compound; space group; case; functional; volume [Å³ per atom]; lab value
orthorhombic Sb3AlO4S2; Amm2; at 8 GPa; PET-OMat-S (machine-learned potential); 14.9; -
orthorhombic MoW3GeSi7; Amm2; -1.5% biaxial strain in the (010) plane; r²SCAN; 13.3; -
trigonal GaIn2Sb3; P3m1; -; LDA; 31.8; -
rhombohedral Fe3RuSi4; R3; -1% biaxial strain in the (0001) plane; PBEsol; 11.1; -
rhombohedral Ru2BiAsO6; R3; at 12 GPa; MACE-MPA-0 (machine-learned potential); 11.1; -
Cs2SnI6; Fm-3m; -1% biaxial strain in the (001) plane; r²SCAN; 45.7; unstrained Cs2SnI6 (Fm-3m): volume 43.67 Å³/atom (293 K, diffraction)
L12 ScGa3; Pm-3m; -; PET-OMAD-S (machine-learned potential); 16.5; volume 17.17 Å³/atom (diffraction)
orthorhombic Pd2Pt; Fmmm; -; EAM (force field); 14.7; -
trigonal VTa3C2N2; P3m1; -; PBEsol; 10.4; -
trigonal ZnMgSSe; P3m1; -; PBEsol; 22.5; -
cubic ZnLi3; Fm-3m; -; revPBE+D3(BJ); 14.1; -
rhombohedral ReNbS2Se2; R3m; -; optB88-vdW; 20.0; -